Formula  Space group  Case  Method  Result  measured
W2CoNiSi2  Ama2  no spin  DFT-r2SCAN  formation energy -0.39 eV per atom  -
marcasite-type FeSe$_{2}$  Pnnm  -  DFT-r2SCAN  volume 16.4 Å³ per atom  volume = 16.58 Å³/atom (diffraction)
Ba$_{2}$SrTeO$_{6}$  C2/m  -  HSEsol  computed band gap 5.52 eV  -
URhGe  P$\bar{6}$2m  -  DFT-r2SCAN  magnetic moment 0.75 μB per atom  URhGe (Pnma): saturation moment per atom = 0.13 μB
Nb$_{2}$Be$_{17}$  R$\bar{3}$m  -  DFT-r2SCAN  density 3.35 g/cm³; energy above competing phases -35 meV/atom; cohesive energy 4.29 eV/atom; states at Fermi level 0.20 per eV per atom  density = 3.2 g/cm³
Cu$_{5}$AuSi  R$\bar{3}$m  -  DFT-r2SCAN  formation energy 0.10 eV per atom  -
wurtz-kesterite Li$_{2}$ZnSnSe$_{4}$  -  -  r2SCAN+rVV10  magnetic moment 0.00 μB per atom  -
Lu$_{5}$Mg$_{24}$  I$\bar{4}$3m  -  DFT-r2SCAN  magnetic moment 0.02 μB per atom  -
La2PoI2  R-3m  -  r2SCAN+rVV10, from the Fermi surface  mean plasma frequency 2.80 eV  -
ZrSiS  P4/nmm  -  DFT-r2SCAN  formation energy -1.36 eV per atom  -
MgH2F4  C2/m  -  r2SCAN+rVV10  formation energy -2.60 eV per atom  -
BaGa$_{2}$Se$_{4}$  I422  -  r2SCAN+rVV10  formation energy -1.27 eV per atom  -
SrAuP  P6$_{3}$/mmc  -  DFT-PBE  volume 23.6 Å³ per atom  -
double perovskite Cs$_{2}$AgSbCl$_{6}$  Fm$\bar{3}$m  -  DFT-PBE  formation energy -1.34 eV per atom  -
(N$_{2}$S$_{3}$)(AsF$_{6}$)$_{2}$  C2  -  r2SCAN+D4  magnetic moment 0.00 μB per atom  -
Ta5VS4  Aem2  -  r2SCAN+rVV10  formation energy -0.85 eV per atom  -
LaY2N3  I4/mmm  -  DFT-r2SCAN  volume 16.1 Å³ per atom  -
Ba2Cu3P4  Ibam  -  DFT-r2SCAN  volume 19.9 Å³ per atom  -
Na3YBr6  R-3  -  DFT-HSE06  computed least direct gap 5.80 eV  -
KMg2AlSe4  I-42m  -  r2SCAN+rVV10  formation energy -1.32 eV per atom  -
Li$_{2}$MgF$_{4}$  Imma  -  DFT-r2SCAN  density 2.71 g/cm³; energy above competing phases 22 meV/atom; cohesive energy 4.63 eV/atom  -
Cd2SeS2I2  Amm2  -  DFT-HSE06  magnetic moment 0.00 μB per atom  -
YHg$_{3}$Br$_{6}$  C2/m  -  r2SCAN+rVV10  computed least direct gap 2.85 eV  -
Cs$_{3}$GaPb$_{4}$  Cmc2$_{1}$  -  DFT-r2SCAN  density 5.54 g/cm³; energy above competing phases 28 meV/atom; cohesive energy 2.34 eV/atom  -